Simulation summary

When AlTa4C3 MAX phase is calculated with rVV10 (remark: without LO-TO splitting), the top optical phonon is 688 cm-1. Experimentally, it has a highest zone-centre phonon of 685 cm⁻¹ (α, highest Raman-active mode, E1g, Raman spectroscopy).

When FePS3 (space group C2/m, monoclinic) is calculated with revPBE, the energy of formation is -0.23 eV/atom.

We ran r²SCAN+D3 on perovskite CoKF3 (space group Pm-3m, cubic) and found that its spin moment of Co is 2.57 μB. As measured, it has an ordered moment of 3.3 μB (perovskite, for Co).

We ran revPBE on Sr2AlNbO6 (space group Fm-3m) and found that its lattice constant a is 7.900 Å. Measurements on Sr2AlNbO6 (Fm-3m) find a = 7.786 Å (experimental cell edge).